Computed values

Calculations on CaZrCo4Si4 (C2/m) with r2SCAN meta-GGA yield a computed Eg of 0.00 eV.
With HSE06 hybrid DFT, we obtain for SnGeO4 (Cmmm, No. 65) a computed Eg of 2.93 eV.
Calculations on Bi3SbTe6 (Pm) with PBEsol+D3(BJ) yield a computed Eg of 0.31 eV.
With r²SCAN+rVV10, we obtain for a 2D form of PtS2 (P-3m1, No. 164) (2-layer slab) a computed Eg of 1.25 eV. Experiment gives PtS2 (1T layered, P-3m1) a band gap of 1.03 eV (few layers, film, 3.8 nm, 77 K, STS).
Calculations on NaCl-type MgSe with HSE06 hybrid DFT yield a computed Eg of 2.67 eV. In the lab, MgSe (zinc blende, F-43m) shows a band gap of 4.05 eV (300 K).
With HSE06@PBE, we obtain for a (110) slab of cristobalite-like GeSe2 (I-42d, No. 122) (6.1 Å slab) a computed Eg of 1.96 eV. In the lab, bulk GeSe2 (amorphous) shows an optical gap of 2.18 eV (298 K, Tauc gap).
With GGA-PBE, we obtain for InAl3BP5 (Cm, No. 8) a computed Eg of 0.88 eV.
With PBE0@PBE, we obtain for a (010) slab of ZrHfO4 (Pmmn, No. 59) (3.6 Å slab) a computed Eg of 6.23 eV.
Calculations on a (11-20) slab of beta-Zr2N2S (7.1 Å slab) with HSE06@PBE yield a computed Eg of 2.69 eV. Experiment gives Zr2N2S (P63/mmc) an optical gap of 2.9 eV (film, nanostructure, 99 nm, ellipsometry).
With GW (G0W0 from PBE), we obtain for AlN (F-43m, No. 216) a computed Eg of 4.75 eV. In the lab, AlN (F-43m) shows a band gap of 5.34 eV (zincblende).
Calculations on β-Ga2O3 (C2/m) with GGA-PBEsol yield a computed Eg of 2.21 eV. Measurements on it find a band gap of 4.9 eV (direct).
With r2SCAN meta-GGA, we obtain for NbAu3Se4 (P-43m, No. 215) a computed Eg of 0.68 eV.